Computed values

compound & symmetry & system & method & remark & result & experiment \\
\hline
scheelite thorium germanate & - & - & HSE03 & - & calculated minimum direct band gap 5.827 eV & - \\
In2GaAsSb2 & P3m1 & at 3 GPa & PBE & - & volume 30 Å3/atom & - \\
IrCu$_{2}$ & I4/mmm & - & MACE-MPA-0 (machine-learned potential) & - & volume 13 Å3/atom & - \\
Ca2GaSbO6 & P4/mmm & - & PBE & without LO-TO splitting & highest optical phonon frequency at Γ 771 cm^-1 & - \\
SrPbZr$_{2}$O$_{6}$ & I-42m & ε$_{biax}$ = +3% in the (001) plane & PBEsol & - & a-axis lattice constant 5.926 angstrom; lattice parameter c 8.212 angstrom; theoretical density 6.603 g cm⁻³; mean nearest-neighbor separation 2.206 angstrom; shortest Sr–neighbor distance in the first coordination shell 2.637 angstrom; longest Sr–neighbour distance in the first coordination sphere 2.963 angstrom & - \\
cubic cadmium selenide & F-43m & in the unit cell of HgSe & MACE-MPA-0 (machine-learned potential) & - & G$_{Hill}$ 13.22 GPa; Young's modulus E in the Hill approximation 35.24 GPa; c$_{11}$ 45.05 GPa; c$_{12}$ 30.04 GPa; c$_{44}$ 19.31 GPa; ν (Hill average) 0.332 & CdSe (F-43m): Young's modulus 53 GPa (film, on GaSb (211)B substrate, nanoindentation); unstrained CdSe (P63mc): shear modulus 15.29 GPa (polycrystal, 295 K, from pulse-echo speeds of sound), Poisson's ratio 0.37 \\
Mg$_{2}$Mn$_{3}$AlTe$_{8}$ & R-3m & - & PBEsol & - & total magnetic moment per atom 0.8 μB per atom & - \\
MgCu$_{2}$ZrO$_{4}$ & P-6m2 & - & PET-OMat-S (machine-learned potential) & - & incompressibility 128 GPa & - \\
Ta2TiC3 & C2/m & -4.5% uniaxial strain along [100] & PBE & - & D(E) averaged from about 0.4 eV below to about 0.4 eV above E$_{F}$ 0.290 states/eV per atom; total energy per atom referenced to zero strain 45.62 meV per atom; uniaxial stress (tension positive) -31.72 GPa & - \\
VNb$_{2}$CN$_{2}$ & C2 & - & rSCAN & - & calculated band gap E$_{g}$ 0.0 eV & - \\
B$_{5}$AlSb$_{6}$ & Cm & - & SevenNet-0 (machine-learned potential) & - & E$_{form}$ 0.3 eV per atom & - \\
Ti2V2Si3Ge & Pm & - & PBEsol & - & calculated band gap E$_{g}$ 0.0 eV & - \\
MgZn3S4 & Pmn21 & - & HSE06@PBE & - & calculated band gap E$_{g}$ 3.7 eV & Zn0.75Mg0.25S (alloy, P63mc): band gap 3.95 eV (film, 300 K, optical transmission) \\
trigonal GST-225 & - & ε$_{biax}$ = -1% in the (0001) plane & rev-vdW-DF2 & - & a-axis lattice constant 4.226 angstrom; lattice parameter c 17.33 angstrom; theoretical density 6.360 g cm⁻³; mean nearest-neighbor separation 2.981 angstrom; shortest Sb–neighbor distance in the first coordination shell 2.995 angstrom; longest Sb–neighbour distance in the first coordination sphere 3.186 angstrom & unstrained Ge2Sb2Te5 (hexagonal, P-3m1): a = 4.225, c = 17.239 Å; unstrained Ge2Sb2Te5 (trigonal, P-3m1): density 6.35 g/cm³ (single crystal, X-ray density) \\
HfGeSi$_{2}$O$_{8}$ & Pmmm & - & PBEsol & - & electron effective mass m* 0.43 m_e & - \\
MgCoAu & Amm2 & at 10 GPa & SevenNet-0 (machine-learned potential) & doubtful: it relaxed to a cell whose proportions differ from the given one's by over 8% & volume 14 Å3/atom & - \\
TiRuPb & P-62m & at a pressure of 2 GPa & LAK & - & D(E) averaged from about 0.2 eV below to about 0.2 eV above E$_{F}$ 0.557 states/eV per atom & - \\
La$_{2}$FeAlO$_{6}$ & P4/mmm & at a pressure of 20 GPa & PET-OMat-S (machine-learned potential) & - & volume 10 Å3/atom & - \\
FeB$_{2}$N$_{3}$ & R32 & ε$_{biax}$ = -2.4% in the (0001) plane & r2SCAN & - & maximum local spin moment 0.673 μB & - \\
MnFePdPt & Pmm2 & - & LDA & not the ground state & total magnetic moment per atom 1.7 μB per atom & - \\
ordered MoS$_{1.5}$Se$_{0.5}$ & - & nanosheet & PBEsol+SOC & doubtful & E$_{vac}$ − E$_{CBM}$ 3.8 eV & - \\
Sr$_{2}$BiAsO$_{6}$ & I4/m & (001) plane strained biaxially by -4.5%, remaining dimensions unchanged & PBE & - & electron effective mass m* 0.51 m_e & - \\
ordered Si$_{0.5}$Sn$_{0.5}$ & Cm & uniaxially strained by -2% along [010] & GFN1-xTB (tight binding) & - & total energy per atom referenced to zero strain 2.553 meV per atom; uniaxial stress (tension positive) -1.293 GPa & - \\
FeTaO4 & P2/c & - & LAK & doubtful: it includes the strain energy of another functional's geometry & total-energy difference E − E_P21/c -41.69 meV per atom & - \\
In$_{2}$AlN$_{2}$As & P3m1 & - & PBEsol & - & volume 17 Å3/atom & - \\
MgZn4S4Se & R3m & -0.75% uniaxial strain along [1-100] & PBEsol & - & electron effective mass m* 0.16 m_e & - \\
Mn$_{2}$NiZn & P4/mmm & - & PBE & - & total magnetic moment per atom 1.9 μB per atom & - \\
SnCd$_{4}$SeTe$_{4}$ & Cm & in the unit cell of SnGe$_{4}$SeTe$_{4}$ & PBEsol & - & D(E) averaged from about 0.2 eV below to about 0.2 eV above E$_{F}$ 0.170 states/eV per atom & - \\
Ag$_{2}$PdSn & F-43m & - & MACE-MPA-0 (machine-learned potential) & - & E$_{form}$ -0.2 eV per atom & - \\
InGaAlP3 & P3m1 & - & PBEsol & - & electron effective mass m* 0.13 m_e & - \\
MgCd$_{3}$Cu$_{2}$O$_{6}$ & P3m1 & ε$_{biax}$ = -0.8% in the (0001) plane & r2SCAN & - & a-axis lattice constant 3.534 angstrom; lattice parameter c 14.95 angstrom; theoretical density 6.002 g cm⁻³; mean nearest-neighbor separation 2.049 angstrom; shortest Cu–neighbor distance in the first coordination shell 1.857 angstrom; longest Cu–neighbour distance in the first coordination sphere 2.174 angstrom & - \\
bcc cobalt & - & - & LDA & - & D(E) averaged from about 0.2 eV below to about 0.2 eV above E$_{F}$ 1.545 states/eV per atom; Fermi velocity averaged over the Fermi surface 2.951 10⁵ m/s; degree of spin polarisation around E$_{F}$ -80.10 %; maximum local spin moment 1.645 μB & Co (Im-3m): ordered moment 1.7 μB (film, for Co) \\